First-principles data

Formula & Space group & System & Theory & Remark & Result & observed \\
\hline
BaTiO₃ & Amm2 & - & PBEsol & without LO-TO splitting & highest-frequency Γ mode without LO–TO splitting 520 cm⁻¹ & highest zone-centre phonon = 532 cm⁻¹ (Raman scattering) \\
CdSnO2 & P4mm & at 3 GPa & rev-vdW-DF2 & - & volume per atom 15.9 Å³ per atom & - \\